1. Zr2Cu2Ga [P4/mbm]: r2SCAN meta-GGA atomic volume 16.9 Å³ per atom
2. CrNi7 [Fm-3m]: r2SCAN meta-GGA atomic volume 10.8 Å³ per atom
3. InTeZr [P4/nmm, #129]: r2SCAN meta-GGA atomic volume 24.3 Å³ per atom
4. Y4AsS3 [Pm-3m]: r2SCAN meta-GGA atomic volume 22.0 Å³ per atom
5. GdIr$_{2}$La$_{2}$Mg$_{3}$Pd [Amm2, #38]: r2SCAN meta-GGA atomic volume 22.2 Å³ per atom
6. GdPuO4 [I41/amd]: r2SCAN meta-GGA atomic volume 12.8 Å³ per atom
7. Br$_{5}$CaMnNa [C2/c, #15]: r²SCAN+U+rVV10 atomic volume 32.0 Å³ per atom
8. ScFe3Rh4 [P4/mmm]: r2SCAN meta-GGA atomic volume 14.1 Å³ per atom
9. C$_{3}$Sc$_{2}$W [Pbam, #55]: r2SCAN meta-GGA atomic volume 12.0 Å³ per atom
10. Cu$_{3}$InNi$_{2}$ [P6/mmm, #191]: r2SCAN meta-GGA atomic volume 13.2 Å³ per atom
11. Mn2FeAlC [P4/mmm]: r2SCAN meta-GGA atomic volume 11.9 Å³ per atom
12. AlC$_{2}$CuMn$_{4}$ [P$\bar{6}$m2, #187]: r2SCAN meta-GGA atomic volume 11.1 Å³ per atom
13. B$_{4}$NbTi [I$\bar{4}$m2, #119]: r2SCAN meta-GGA atomic volume 8.8 Å³ per atom
14. CsInSnI4 [I4mm]: r²SCAN+rVV10 atomic volume 48.1 Å³ per atom
15. CeNa$_{2}$Pa$_{2}$Se$_{6}$ [C2/m, #12]: r²SCAN+rVV10 atomic volume 28.9 Å³ per atom
16. Ag$_{2}$F$_{3}$O [P$\bar{1}$, #2]: r²SCAN+rVV10 atomic volume 13.7 Å³ per atom
17. AgGa$_{12}$Y$_{4}$ [Im$\bar{3}$m, #229]: r2SCAN meta-GGA atomic volume 19.0 Å³ per atom
18. C$_{12}$H$_{12}$Cl$_{4}$N$_{2}$O$_{2}$U [P$\bar{1}$, #2]: r²SCAN+rVV10 atomic volume 12.3 Å³ per atom [measured: volume 12.92 Å³/atom (298 K, diffraction)]
19. Ba4BiSn3O12 [Im-3m]: r2SCAN meta-GGA atomic volume 14.8 Å³ per atom
20. Cr$_{2}$Ge$_{5}$Ti$_{4}$ [Ibam, #72]: r2SCAN meta-GGA atomic volume 15.1 Å³ per atom
21. WAs2 [Cmc21]: r2SCAN meta-GGA atomic volume 17.1 Å³ per atom
22. Re$_{4}$RhTi$_{5}$ [P4/mmm, #123]: r2SCAN meta-GGA atomic volume 14.9 Å³ per atom
23. Ni4GeSi3 [P21/m]: r2SCAN meta-GGA atomic volume 12.2 Å³ per atom
24. CaPd$_{3}$ [R$\bar{3}$m, #166]: r2SCAN meta-GGA atomic volume 18.3 Å³ per atom
25. Ba$_{7}$EuIr$_{2}$O$_{12}$ [R32, #155]: r2SCAN meta-GGA atomic volume 17.0 Å³ per atom
26. Ag$_{2}$AlMg$_{6}$ [Immm, #71]: r2SCAN meta-GGA atomic volume 20.7 Å³ per atom
27. Fe$_{2}$O$_{12}$S$_{4}$Sr [P2/m, #10]: r²SCAN+U atomic volume 13.8 Å³ per atom
28. Ti2RuIr [Fm-3m]: r2SCAN meta-GGA atomic volume 14.6 Å³ per atom
29. Ca$_{2}$MnO$_{6}$Pu [R$\bar{3}$, #148]: r²SCAN+U atomic volume 12.6 Å³ per atom
30. Ba$_{2}$EuCmO$_{6}$ [Fm$\bar{3}$m, #225]: r2SCAN meta-GGA atomic volume 16.8 Å³ per atom
31. FeIr [C2/m]: r2SCAN meta-GGA atomic volume 13.3 Å³ per atom
32. Br$_{5}$CaCdK [C2/c, #15]: r²SCAN+rVV10 atomic volume 34.5 Å³ per atom